formula & space group & system & theory & remark & result & experiment \\
\hline
Ag2InBS4 & I-4 & +3% biaxial strain in the (001) plane, other dimensions held & HSE06 & - & calculated smallest direct gap 2.209 eV & - \\
Ga$_{3}$Os & P4$_{2}$/mnm, #136 & - & HSE06 & - & calculated smallest direct gap 1.501 eV & - \\
Zn4As2IBr & I-4 & +1.6% biaxial strain in the (100) plane, other dimensions held & evGW0@r2SCAN & - & calculated smallest direct gap 2.414 eV & - \\
Al$_{2}$In$_{2}$NP$_{3}$ & Amm2, #38 & -4.5% biaxial strain in the (001) plane, other dimensions held & HISS & - & calculated smallest direct gap 0.455 eV; energy relative to the unstrained cell 60.05 meV/atom; mean in-plane stress, positive in tension -11.98 GPa & - \\
chalcopyrite MgSiP$_{2}$ & - & - & MN15 & - & calculated smallest direct gap 3.177 eV & band gap 2.34 eV (chalcopyrite, UV-vis-NIR transmittance) \\
TaGaO$_{4}$ & Cmmm, #65 & +1% uniaxial strain along [100] & LDA & - & calculated smallest direct gap 1.649 eV & - \\
ordered Hf$_{0.5}$Zr$_{0.5}$S$_{2}$ & C2/m, #12 & -1.5% uniaxial strain along [010] & HSE12s & - & calculated smallest direct gap 1.705 eV & - \\
SrLa2ZrO6 & R-3 & - & PBEsol0 & - & calculated smallest direct gap 6.381 eV & - \\
GaClBr$_{2}$ & P1, #1 & on the lattice of InClBr2 & rVV10 & - & calculated smallest direct gap 1.834 eV & - \\
Pb$_{3}$SrSe$_{4}$ & Cmmm, #65 & - & WC & - & calculated smallest direct gap 0.655 eV & - \\
c-BN & - & - & GLLB-SC & - & calculated smallest direct gap 11.42 eV & BN (hexagonal layered, P63/mmc): smallest direct gap 6.36 eV (film, 300 K, photocurrent excitation spectroscopy) \\
Be$_{3}$HgS$_{2}$Se$_{2}$ & Pmm2, #25 & +1.6% biaxial strain in the (001) plane & evGW0@r2SCAN & - & calculated smallest direct gap 2.872 eV & - \\
alpha-GaAgO$_{2}$ & R-3m, #166 & - & mTASK & - & calculated smallest direct gap 2.942 eV & GaAgO2 (Pna21): band gap 2.19 eV (powder) \\
Ba$_{2}$GeSe$_{4}$ & Ama2, #40 & -0.8% biaxial strain in the (001) plane & HISS & - & calculated smallest direct gap 3.231 eV & - \\
CdNaI$_{3}$ & C2/m, #12 & on the lattice of AgCdI3 & vdW-DF2 & - & calculated smallest direct gap 1.531 eV & - \\
CsBrF$_{2}$ & Pnnm, #58 & at 8 GPa & DD-r2SCANH & - & calculated smallest direct gap 6.965 eV & - \\
Sc$_{2}$Sr$_{2}$O$_{5}$ & P4/mmm, #123 & - & PBEsol & - & calculated smallest direct gap 2.043 eV & - \\
Zn$_{3}$HgSeTe$_{3}$ & Amm2, #38 & - & HSE06 & - & calculated smallest direct gap 0.929 eV & - \\
POBr & P4/nmm, #129 & - & DD-RSH-CAM & - & calculated smallest direct gap 2.210 eV & - \\
ordered Ga$_{0.5}$Al$_{0.5}$N & R-3m, #166 & +1.5% shear strain between [0001] and [1-100] & HSE06 & - & calculated smallest direct gap 4.141 eV & - \\
In2Al2N3P & Pmm2 & - & r2SCAN & - & calculated smallest direct gap 0.399 eV & - \\
Al$_{2}$Mg$_{2}$S$_{3}$Te$_{2}$ & P-3m1, #164 & -2.4% biaxial strain in the (0001) plane, other dimensions held & HSE06+D3 & - & calculated smallest direct gap 3.726 eV; energy relative to the unstrained cell 11.08 meV/atom; mean in-plane stress, positive in tension -3.195 GPa & - \\
Ruddlesden-Popper ZrBa$_{2}$O$_{4}$ & I4/mmm, #139 & -3% biaxial strain in the (001) plane & evGW@r2SCAN & - & calculated smallest direct gap 5.270 eV & - \\
InAl4P4Sb & R3m & -3% uniaxial strain along [11-20] & optB88-vdW & doubtful: the gap is so narrow that the bands may be crossed or inverted & calculated smallest direct gap 0.521 eV & - \\